Calculated properties

We ran rigid-ion Morse (force field) on anatase-type tin dioxide and found that its shear modulus (Hill average) is 67.09 GPa, its Young's modulus (Hill average) is 177.6 GPa, its elastic constant C11 is 385.2 GPa, its elastic constant C12 is 89.71 GPa, its elastic constant C13 is 104.8 GPa and its elastic constant C33 is 203.4 GPa. When SnO2 (P42/mnm) is measured, the shear modulus is 98 GPa (polycrystal, ultrasonic) and the Young's modulus is 263 GPa (298 K). When a Ge(As) center in zircon-type lutetium arsenate (1 in every 8 substituted) is calculated with DFT (PBEsol) (remark: doubtful), the substitution energy is 1.3 eV. We ran HSEsol on rhombohedral GeBi2Te4 in R-3m, no. 166 and found that its calculated smallest direct gap is 0.860 eV. In the lab, it shows a band gap of 0.18 eV. We ran DFT-LDA on a Pt(Ir) center (site 1 of 5) in trigonal Co5Ir5Ru2 in P3m1, no. 156 (20% Pt-doped) and found that its density of states within about 0.4 eV of the Fermi level is 1.218 states/eV per atom, its spin polarisation near the Fermi level is -8.61 %, its net spin moment of the cell is 6.895 μB and its largest spin moment on one atom is 1.671 μB. When a (311) slab of rhodium (slab thickness = 11.4 Å) is calculated with BLYP, the work function is 4.4 eV. Experiment gives Rh (fcc, Fm-3m) a work function of 4.98 eV (298 K). When rhombohedral Mn3MgLi2O8 in R-3m, no. 166 is calculated with DFT (r2SCAN), the calculated widest gap near the Fermi level is 1.932 eV and the calculated gap between filled and empty levels is 1.932 eV. When a (100) slab of orthorhombic WTa3N4 in Imm2, no. 44 (slab thickness = 7.3 Å) is calculated with DFT (r2SCAN), the work function is 4.7 eV. We ran DFT-LDA on As substituting for Ge (site 3 of 6) in SiGe in P3m1 (1 in 18) and found that its lattice constant a is 3.887 Å, its lattice constant c is 19.21 Å, its mean distance from the doped site to its 4 nearest neighbours is 2.417 Å and its change in volume per atom is 0.189 %. When a neutral Sn vacancy (next to 4 Sn) in Sn3Ge5 in P3m1 (32-atom cell, Sn-rich) is calculated with DFT (r2SCAN) (remark: doubtful: it includes the strain energy of another functional's geometry), the formation energy is 1.4 eV. When tetragonal In2BP2As in I-4m2, no. 119 is calculated with LAK, the density of states within about 0.4 eV of the Fermi level is 0.029 states/eV per atom. We ran DFT (PBEsol) on a (110) slab of orthorhombic VTiGe4 in F222, no. 22 (slab thickness = 6.4 Å) and found that its work function is 4.4 eV. When tetragonal LaSiGeTaO8 in I-4m2, no. 119 is calculated with MACE-MPA-0+D3(BJ) (machine-learned potential), the elastic Debye temperature is 521.1 K. We ran DFT (r2SCAN) on a neutral Pb-on-Ge antisite (site 4 of 5) in PbGe7 in Pmm2 (32-atom cell) and found that its mean outward shift of the defect site's first shell of neighbours is 0.175 Å and its largest shift of a host atom is 0.192 Å. We ran DFT-LDA on a (11-20) slab of rhombohedral KNaCl2 in R-3m, no. 166 (slab thickness = 6.4 Å) (remark: doubtful: it includes the strain energy of another functional's geometry) and found that its surface energy is 0.4 J/m². We ran DFT (PBEsol) on N substituting for O (site 3 of 3) in HfSn3O8 in C222 (4.17% N) and found that its net spin moment of the cell is 1 μB and its largest spin moment on one atom is 0.681 μB. When a neutral V(As) center in orthorhombic NbTaAsP in Imm2, no. 44 (36-atom supercell) is calculated with DFT (PBE), the density of states within about 0.4 eV of the Fermi level is 0.331 states/eV per atom. When cubic TiHfSrBaO6 in F-43m, no. 216 is calculated with SevenNet-l3i5 (machine-learned potential), the formation energy is -3.2 eV per atom. We ran DFT (PBE) on a (110) slab of orthorhombic NiCoSi2 in Pmm2, no. 25 (slab thickness = 6.6 Å) and found that its density of states within about 0.2 eV of the Fermi level is 0.649 states/eV per atom, its spin polarisation near the Fermi level is -0.85 % and its largest spin moment on one atom is 0.063 μB. We ran WC on a neutral H(i) center in monoclinic bismuth arsenate in P2_1/c, no. 14 (relative to the pure elements, supercell of 24 atoms) (remark: doubtful: it includes the strain energy of another functional's geometry) and found that its formation energy is 0.3 eV. When a N(S) center (next to 3 Mo) in hexagonal MoTaS4 in P-6m2, no. 187 (1 in every 16 substituted) is calculated with vdW-DF-C09 (remark: doubtful: it includes the strain energy of another functional's geometry), the substitution energy is 1.7 eV. We ran DFT (r2SCAN) on cubic AlY3F12 in Im-3m, no. 229 and found that its density is 2.946 g/cm³, its mean distance to the nearest neighbour is 1.997 Å, its lattice constant a is 8.378 Å, its mean distance from Y to its 6 nearest neighbours is 2.169 Å and its mean distance from Al to its 6 nearest neighbours is 1.872 Å. We ran AM05 on a Ta(Ti) center in orthorhombic NbTiGe2 in Cmmm, no. 65 (25% Ta-doped) and found that its density of states within about 0.4 eV of the Fermi level is 0.537 states/eV per atom. When a (0001) slab of omega-zirconium in P6/mmm, no. 191 (slab thickness = 8.3 Å) is calculated with DFT (r2SCAN), the calculated band gap is 0.0 eV. In experiments on bulk Zr (ω, P6/mmm), the band gap is 0 eV (a metal, no gap). When a Fe(Au) center in gold (1 in every 27 substituted) is calculated with PET-OMat-S (machine-learned potential), the substitution energy is 0.5 eV.